When LaB3O6 (C2/c) is measured, the volume is 10.53 Å³/atom (diffraction). r2SCAN meta-GGA predicts that α-LaB3O6 has a volume of 10.6 Å³/atom. r2SCAN with HSE06 band edges gives Be vacancy in CdBeSe2 (Pna21) (remark: further charges may be stable) a transition level above valence band (-1/-2) of 1.25 eV and a transition level below conduction band (-1/-2) of 1.57 eV.